gamma-TeO2 (P212121): theory against experiment

### Volume
| source | value | notes |
|---|---|---|
| AM05 | 15.87 Å³/atom | calculated |
| DFT (r2SCAN) | 15.85 Å³/atom | calculated |
| MS0 | 16.14 Å³/atom | calculated |
| DFT (PBE) | 16.82 Å³/atom | calculated |
| r²SCAN+rVV10 | 15.14 Å³/atom | calculated |
| DFT (PBEsol) | 15.14 Å³/atom | calculated |
| PET-MAD-S 1.6 (machine-learned potential) | 15.69 Å³/atom | calculated |
| N12 | 15.82 Å³/atom | calculated |
| PET-OMat-S (machine-learned potential) | 17.01 Å³/atom | calculated |
| SevenNet-l3i5 (machine-learned potential) | 16.76 Å³/atom | calculated |
| SevenNet-0+D3(BJ) (machine-learned potential) | 15.2 Å³/atom | calculated |
| SG4 | 15.1 Å³/atom | calculated |
| hybrid DFT (HSE06) | 16.46 Å³/atom | calculated |
| r²SCAN+D4 | 15.36 Å³/atom | calculated |
| expt. | 15.23 Å³/atom | diffraction |